Calculated properties

We ran PBEsol on Pb3Hf2S7 [I4/mmm] and found that its volume per atom is 24.1 A^3/atom.
When LiAgTa2O6 [R3, No. 146] is calculated with MACE-MPA-0 (machine-learned potential), the E_f is -2.50 eV/atom.
We ran PBE on a sheet of PbCdBr4 (-0.5% biaxial strain in its plane) and found that its EA is 3.87 eV.
We ran PET-OMat-S (machine-learned potential) on SnHgS2 [P-4m2, No. 115] (remark: without LO-TO splitting) and found that its highest phonon wavenumber at q = 0 (without LO–TO splitting) is 208 1/cm.
When Ta3Ru8Al [R3m, No. 160] is calculated with SevenNet-0 (machine-learned potential), the volume per atom is 15.5 A^3/atom.
When WNbS2Se2 [P3m1, No. 156] is calculated with PBE+D3(BJ), the E_f is -0.87 eV/atom.
When PZT 50/50 [P4/mmm, No. 123] is calculated with LAK, the computed band gap is 2.20 eV.
When InGaSb2 [P3m1] (at 6 GPa) is calculated with PET-OMAD-S (machine-learned potential), the lowest optical phonon frequency at Γ (imaginary shown as negative) is 18.98 1/cm.
We ran PBEsol on TiRuIrAl [P4mm, No. 99] and found that its K0 is 238 GPa.
We ran PBE+D3 on ordered Sn0.5Ge0.25Si0.25 [P-4m2, No. 115] (at 6 GPa) and found that its volume per atom is 26.2 A^3/atom.
When hcp yttrium (uniaxial strain ε = +1.5% along [11-20]) is calculated with LDA (VWN), the density of states within about 0.2 eV of the Fermi energy is 2.009 states/eV per atom and the average band velocity magnitude at EF is 2.566 10⁵ m/s.
When fcc indium is calculated with PBEsol, the density of states within about 0.2 eV of the Fermi energy is 0.468 states/eV per atom, the average band velocity magnitude at EF is 14.35 10⁵ m/s, the C11 is 44.51 GPa, the C12 is 45.17 GPa and the C44 is 10.55 GPa.
When Pb2AlNbO6 [P4/mmm] (+2% biaxial strain in the (001) plane, other dimensions held) is calculated with mBJ, the computed direct gap Eg,dir is 1.390 eV.
We ran PBEsol on MnNiF4 [Cmmm] (-1.6% uniaxial strain along [100]) and found that its magnetic moment per atom is 0.50 Bohr magnetons per atom.
We ran SevenNet-l3i5 (machine-learned potential) on MgZn2O3 [Cm] and found that its volume per atom is 12.3 A^3/atom.
We ran r²SCAN on Nb3Sb [Pm-3n, No. 223] (ε_biax = +2% in the (111) plane) and found that its unit-cell parameter a is 5.319 angstrom, its ρ is 8.845 g cm⁻³, its mean distance to the closest neighbouring atom is 2.734 angstrom, its shortest Nb–X distance (X in the first shell) is 2.660 angstrom, its largest Nb–ligand distance in the first coordination shell is 3.335 angstrom and its (111) out-of-plane strain is -1.854 %. In the lab, unstrained Nb3Sb (A15, Pm-3n) shows a = 5.262 Å. In the lab, unstrained Nb3Sb (β-W, Pm-3n) shows a density of 9.126 g/cm³.
When Ti8Al4CN3 [P2/m, No. 10] (+3% biaxial strain parallel to (001), zero out-of-plane strain) is calculated with PBEsol (remark: doubtful: the average over energy may be far from the value at the Fermi level itself, and can even change the other way), the density of states within about 0.4 eV of the Fermi energy is 0.467 states/eV per atom.
When Ga2Al4NSb5 [P3m1] is calculated with PBEsol, the density of states within about 0.4 eV of the Fermi energy is 0.163 states/eV per atom.
We ran LDA on In4Ga3AlN8 [P-4, No. 81] (remark: doubtful: it includes the strain energy of another functional's geometry) and found that its E_f is -0.58 eV/atom.
We ran LDA on InPS4 [I-4, No. 82] (ε_biax = -2% in the (001) plane) and found that its computed direct gap Eg,dir is 2.359 eV. Experiment gives unstrained InPS4 (I-4) a band gap of 3.44 eV.
We ran RPBE on half-Heusler ScAuSn [F-43m, No. 216] (uniaxial strain ε = +1.5% along [001]) (remark: doubtful: the gap is so narrow that the bands may be crossed or inverted) and found that its computed band gap is 0.10 eV.
When Li8GeO6 [P6_3cm, No. 185] is calculated with PBE (remark: doubtful: it includes the strain energy of another functional's geometry), the E_f is -1.89 eV/atom.
We ran PBE on ZrV4Ni5Sn5 [R3m, No. 160] and found that its unit-cell parameter a is 4.194 angstrom and its unit-cell edge length c is 51.20 angstrom.
When In3AsSb2 [I-4m2] is calculated with PET-MAD-S 1.6 (machine-learned potential), the volume per atom is 32.7 A^3/atom.
When WMoSi2C4 [P3m1, No. 156] (P3m1-type order, 10% pairs of dissimilar atoms) is calculated with WC (remark: doubtful: it includes the strain energy of another functional's geometry), the total energy with respect to the P3m1 configuration with 20% unlike-atom pairs is 14.80 meV per atom.
When α-silicon nitride (ε_biax = +0.5% in the (11-20) plane) is calculated with GFN1-xTB (tight binding), the ΔE vs. the undeformed cell is 0.647 meV per atom and the average in-plane stress (tensile positive) is 1.757 GPa.
We ran revPBE+D3(BJ) on wurtzite zinc(II) oxide [P6_3mc, No. 186] and found that its volume per atom is 12.2 A^3/atom. In experiments on it, the volume is 11.90 Å³/atom (298 K, diffraction).
We ran PBE0 on In2AlN3 [P3m1] and found that its computed direct gap Eg,dir is 1.838 eV.
When ordered SnS0.2Te0.8 [I4/mmm, No. 139] is calculated with PET-OMat-S (machine-learned potential), the lowest optical phonon frequency at Γ (imaginary shown as negative) is -99.93 1/cm.
When VSn2NbS8 [P2/m, No. 10] is calculated with PBE+D3(BJ), the magnetic moment per atom is 0.15 Bohr magnetons per atom.
When 1T-vanadium disulfide [P-3m1, No. 164] (with the lattice vectors of CrS2) is calculated with LDA, the average band velocity magnitude at EF is 2.164 10⁵ m/s and the highest spin magnetic moment among all atomic sites is 0.705 μ_B.
When AlNO4 [P3_221, No. 154] is calculated with PBE (remark: doubtful), the orientationally averaged effective hole mass (harmonic average) is 5.728 m₀.